- AlGaAsSb (P3m1, trigonal): GGA-PBEsol (remark: without LO-TO splitting) highest optical phonon frequency at Γ 353 1/cm
- Hg4SSe2Te (R3m): r²SCAN a-axis length 4.401 Å, c-axis length 43.20 Å, density 7.700 g/cm^3, mean nearest-neighbor separation 2.658 Å, min. Te–1NN distance 2.790 Å, longest Te bond length in the first coordination shell 2.833 Å
- magnesium tin zinc oxide (MgSn3Zn2O6) (Cmm2, orthorhombic): r²SCAN+D3(BJ) average volume per atom 17.3 A^3/atom
- Hg2CdS2Se (Cmc2_1, orthorhombic), at 4.5 GPa: HSE theoretical minimum direct energy gap 0.954 eV
- Cu4Cd3GeBi4 (P-43m, cubic): PET-OMAD-S (machine-learned potential) (remark: without LO-TO splitting) highest optical phonon frequency at Γ 155 1/cm
- TiMoCo (P3m1), on the lattice of WMoCo: PBEsol+DMFT theoretical bandgap energy 0.00 eV
- La2PAs (Imma, orthorhombic): PET-OMat-S (machine-learned potential) formation enthalpy -1.57 eV per atom
- CaFeIrGe2 (F222), F222 order: HSE theoretical bandgap energy 0.00 eV
- C14H14B2N2O12Pt (P-1, triclinic), at 3 GPa: rVV10 softest optical mode frequency at q = 0 (negative if unstable) 43.33 1/cm
- AlGaPbBr6 (R3): HSE06+D3(BJ) theoretical minimum direct energy gap 3.623 eV
- Hf3RhMn2Al3 intermetallic (P-62m, hexagonal): GGA-PBEsol formation enthalpy -0.45 eV per atom
- Al3Ga4P3As4 (Imm2, orthorhombic): GGA-PBEsol conduction-band effective mass 0.27 mₑ
- PbCu2S2Te (Imm2, orthorhombic), at 1.5 GPa: GGA-PBEsol (remark: doubtful) length of lattice vector b 13.41 Å, c-axis length 5.157 Å
- OsInO4 (P21/c): r²SCAN total magnetic moment per atom 0.42 μB/atom
- manganese disulfide (MnS2) (R-3m, rhombohedral): r²SCAN+rVV10+SOC maximum atom-resolved spin moment 3.151 Bohr magnetons, maximum absolute local orbital moment 0.001 Bohr magnetons; vs measured: MnS2 (Pa-3): ordered moment = 5 μB (for Mn, 4.2 K)
- BaGe3O4 (P-62c, hexagonal): GGA-PBEsol theoretical minimum direct energy gap 2.072 eV
- LuBiC3N6 (R3), -2% biaxial strain in the (0001) plane: r²SCAN average volume per atom 15.8 A^3/atom
- ZnCoSr2O2S2 (P3m1, trigonal): PBE0 total magnetic moment per atom 0.38 μB/atom
- Ru2CoPt4Cu intermetallic (P4/mmm, tetragonal): r²SCAN total magnetic moment per atom 0.78 μB/atom
- magnesium vanadium oxide (MgV2O4) (I4_1/amd, tetragonal), at 10 GPa: GGA-PBEsol maximum atom-resolved spin moment 1.485 Bohr magnetons; vs measured: MgV2O4 (I41/amd) at ambient pressure: ordered moment = 0.7 μB (for V, neutron diffraction)
- gamma-manganese sulfide, at 1.5 GPa: HSE (remark: not the ground state) maximum atom-resolved spin moment 4.505 Bohr magnetons; vs measured: MnS (wurtzite, P63mc) at ambient pressure: ordered moment = 5 μB (for Mn)
- Ga2SeS (Cm, monoclinic): rev-vdW-DF2 average volume per atom 23.2 A^3/atom
- lanthanum rhodium thallium silicide (LaRhTl4Si2) (P4/mmm, tetragonal): HSE C44 24.68 GPa, Poisson's ratio (Hill) 0.405
- ZnPt4Ni2Pd2 intermetallic (Imm2, orthorhombic): PET-OMat-S (machine-learned potential) formation enthalpy -0.16 eV per atom